PBE gives SnGeBi2Sb2Se8 in P2, monoclinic an atomic volume of 29.1 Å^3/atom.

PBEsol predicts that CsCl-type FeV (-1% equibiaxial strain in (001)) has an atomic volume of 11.4 Å^3/atom. In experiments on unstrained FeV (Pm-3m), the volume is 12.32 Å³/atom (diffraction).

PET-OMat-S (machine-learned potential) gives PbSiS3 in R3c, rhombohedral (-2% [0001] uniaxial strain) an atomic volume of 28.6 Å^3/atom.

r2SCAN predicts that ordered Ge0.125Si0.875C in Pm, monoclinic has an atomic volume of 10.5 Å^3/atom.

PBE predicts that In8N7As in Cm, monoclinic (+1% equibiaxial strain in (100)) has an atomic volume of 17.7 Å^3/atom.

rigid-ion Morse (force field) gives anatase-type ZrO2 in I41/amd (-2.25% uniaxial strain along [001]) an atomic volume of 14.0 Å^3/atom. In the lab, unstrained ZrO2 (P21/c) shows a volume of 11.72 Å³/atom (diffraction).

r2SCAN+rVV10 predicts that tungsten mononitride in P6_3mc, hexagonal has an atomic volume of 11.6 Å^3/atom. When WN (P-6m2) is measured, the volume is 10.23 Å³/atom (diffraction).

PBEsol gives ordered Co2Ge0.5Si0.5 in R-3m, rhombohedral an atomic volume of 12.3 Å^3/atom.

PBE gives Zn3V in Pm-3m, cubic (-1.5% equibiaxial strain in (001)) an atomic volume of 13.8 Å^3/atom. In experiments on unstrained Zn3V (Pm-3m), the volume is 14.24 Å³/atom (diffraction).

SevenNet-l3i5+D3(BJ) (machine-learned potential) gives TiO2 in Fd-3m an atomic volume of 24.6 Å^3/atom. Measurements on TiO2 (P42/mnm) find a volume of 10.41 Å³/atom (diffraction).

PBE gives NiMn2Fe in P4/mmm, tetragonal (remark: not the ground state) an atomic volume of 10.6 Å^3/atom.

MACE-MPA-0 (machine-learned potential) gives WO3 in P-421m (at 8 GPa) an atomic volume of 13.9 Å^3/atom. Measurements on WO3 (P21/c) at ambient pressure find a volume of 13.22 Å³/atom (diffraction).

PBE+U predicts that Nb2Cr2CaO9 in Aea2, orthorhombic has an atomic volume of 13.2 Å^3/atom.

PET-MAD-S 1.6 (machine-learned potential) predicts that Mg2Cd2HgSe5 in P3m1 has an atomic volume of 28.1 Å^3/atom.

r2SCAN+D3(BJ) gives W3TaS8 in Pmm2, orthorhombic an atomic volume of 18.3 Å^3/atom.

r2SCAN+rVV10 gives manganese(III) chloride in P3_212, trigonal (remark: not the ground state; doubtful: the cells may differ in a second way, such as a distortion that only some of them made, so their differences needn't come from the stated change) an atomic volume of 23.0 Å^3/atom.